Q: What does DFT-PBE give for Hf4S7Se (space group R3m)?
A: The theoretical band gap E_g is 0.55 eV.

Q: What does HSE06@PBE give for a 2D form of HgSbSeS2?
A: The theoretical band gap E_g is 1.87 eV.

Task: estimate the DFT-PBE result for trigonal Co-Ti compound CoTi (space group #164) (on the lattice of CoAl).
Answer: theoretical band gap E_g 0.00 eV
In the lab, unstrained CoTi (Pm-3m) shows a band gap of 0 eV (a metal, no gap).

Q: What does DFT-PBE give for α-TeO2 (space group P41212)?
A: The theoretical band gap E_g is 2.76 eV.
In experiments on it, the optical gap is 3.5 eV.

Task: estimate the DFT-HSE06 result for a 2D form of BiSbSTe2 (+1% biaxial strain in its plane) (remark: doubtful: the step to a band edge, which was taken from another method's bands, may not hold here).
Answer: theoretical band gap E_g 1.13 eV

Q: What does AM05+SOC give for trigonal W-Mo-Al compound WMoAl10 (space group #149)?
A: The theoretical band gap E_g is 0.00 eV.

Task: estimate the GW (G0W0@LDA) result for trigonal WMoS3Se (space group #156) (+6.75% shear strain between [1-100] and [11-20]) (remark: doubtful).
Answer: theoretical band gap E_g 1.22 eV

Q: What does DFT-HSE06 give for Ge5Si (space group P3m1) (+2% biaxial strain in the (0001) plane)?
A: The theoretical band gap E_g is 0.33 eV.

Task: estimate the HSE06@PBE result for a 2D form of In2Ga2SSe3 (+0.75% biaxial strain in its plane).
Answer: theoretical band gap E_g 2.43 eV

Q: What does RPBE+U give for CuO (space group P42/mmc)?
A: The theoretical band gap E_g is 0.00 eV.

Task: estimate the PW91 result for trigonal indium aluminum nitride (InAlN2) (space group #156).
Answer: theoretical band gap E_g 0.71 eV
Experiment gives Al0.5In0.5N (alloy, wurtzite, P63mc) an optical gap of 2.56 eV (film, sputtered on sapphire, degenerate n-type 10^20-10^21 cm-3, Burstein-Moss shifted).

Task: estimate the DFT (LDA) result for orthorhombic mercury indium gallium selenide (HgInGaSe4) (space group #39) (at 0.5 GPa).
Answer: theoretical band gap E_g 0.16 eV

Task: estimate the DFT-PBE result for rhombohedral BaSr2P2O8 (space group #166) (+4.5% biaxial strain in the (0001) plane, other dimensions held).
Answer: theoretical band gap E_g 4.67 eV

Q: What does DFT-HSE06 give for orthorhombic indium niobate (space group #50)?
A: The theoretical band gap E_g is 3.64 eV.

Task: estimate the PBE+D3(BJ) result for TaSe2 (space group P63/mmc) (at 1 GPa).
Answer: theoretical band gap E_g 0.00 eV
When TaSe2 (P63/mmc) at ambient pressure is measured, the band gap is 0 eV (a metal, no gap).

Task: estimate the DFT-PBEsol result for AuIn (space group Pm-3m).
Answer: theoretical band gap E_g 0.00 eV
In experiments on AuIn (phase not stated), the band gap is 0 eV (a metal, no gap).